Calculations on Nd(ClO4)3 (P63/m) with r²SCAN yield a volume per atom of 13.8 Å³/atom. Experimentally, it has a volume of 13.78 Å³/atom (diffraction). With r²SCAN, we obtain for AgZrO(PO4) (C2/c, monoclinic) a volume per atom of 13.3 Å³/atom. With r²SCAN, we obtain for KPtS2O9 (P-1, triclinic) a volume per atom of 13.5 Å³/atom. With r2SCAN+rVV10, we obtain for Ba4CeS6 (R-3c) a volume per atom of 29.7 Å³/atom. Calculations on C5H6N6 (P2/c, monoclinic) with r2SCAN+rVV10 yield a volume per atom of 9.4 Å³/atom. As measured, C5H6N6 (P2/c) has a volume of 9.91 Å³/atom (153 K, diffraction). With r²SCAN, we obtain for intermetallic TaNb2Mn9 (R-3m, rhombohedral) a volume per atom of 14.3 Å³/atom. Calculations on intermetallic Ba2Pt6ZnSn (C2/m, monoclinic) with r²SCAN yield a volume per atom of 22.9 Å³/atom. Calculations on the silver cobalt selenide AgCo2Se4 (Fd-3m, cubic) with r²SCAN yield a volume per atom of 19.1 Å³/atom. With r2SCAN+rVV10, we obtain for the rubidium silver zirconium telluride RbAgZrTe3 (P21/m, monoclinic) a volume per atom of 32.1 Å³/atom. Calculations on Ca3Pd4Bi2 (C2/m) with r²SCAN yield a volume per atom of 23.6 Å³/atom. Calculations on the rubidium neptunium bromide RbNp2Br11 (Ibam, orthorhombic) with r2SCAN+U yield a volume per atom of 43.9 Å³/atom. With r²SCAN, we obtain for K4CuPu3O12 (Im-3m) a volume per atom of 14.8 Å³/atom. With r²SCAN, we obtain for SrNb(PO4)2 (C2/m, monoclinic) a volume per atom of 13.7 Å³/atom. With r²SCAN, we obtain for intermetallic Sc3Rh5 (Cmmm, orthorhombic) a volume per atom of 15.7 Å³/atom. With r²SCAN, we obtain for Nd4Si2O7Se3 (I41/amd, tetragonal) a volume per atom of 16.6 Å³/atom. Calculations on Bi2Sn3Te2S4 (R-3m, rhombohedral) with r2SCAN+rVV10 yield a volume per atom of 27.6 Å³/atom. With r²SCAN, we obtain for intermetallic AgZn8Ga6 (R-3, rhombohedral) a volume per atom of 16.9 Å³/atom. With r2SCAN+rVV10, we obtain for La8Bi4AsTe3 (R-3m) a volume per atom of 34.5 Å³/atom. Calculations on La2Rh4Ge3Si (P-4m2, tetragonal) with r²SCAN yield a volume per atom of 18.4 Å³/atom. Calculations on the barium bismuth magnesium fluoride BaBiMgF7 (P21/c, monoclinic) with r²SCAN yield a volume per atom of 14.7 Å³/atom. Calculations on LaNiAgGe2 (I-4m2) with r²SCAN yield a volume per atom of 19.1 Å³/atom. With r²SCAN, we obtain for intermetallic Ca7Au3 (P63mc, hexagonal) a volume per atom of 31.2 Å³/atom. In the lab, Ca7Au3 (Pbca) shows a volume of 31.17 Å³/atom (diffraction). Calculations on the sodium indium chloride NaIn3Cl4 (Pmn21, orthorhombic) with r2SCAN+rVV10 yield a volume per atom of 30.5 Å³/atom. With r2SCAN+U, we obtain for the copper magnesium iron oxide CuMg30FeO32 (P4/mmm, tetragonal) a volume per atom of 9.3 Å³/atom.